DFT results

In experiments on SnTe (Fm-3m), the volume is 31.55 Å³/atom (diffraction). We ran r2SCAN+rVV10 on trigonal tin telluride [P3m1, no. 156] and found that its atomic volume is 35.6 A^3/atom. When Ca3Zn5O8 [P3m1] is calculated with HSE06, the computed direct band gap is 2.682 eV. We ran PBEsol on Lu3As2S [P-3m1] and found that its formation enthalpy is -1.66 eV per atom. When cubic MoNi2 [Fd-3m, no. 227] (on the lattice of NbNi2) is calculated with HSE06 (remark: doubtful; without LO-TO splitting), the ω_max(Γ) is 418 1/cm.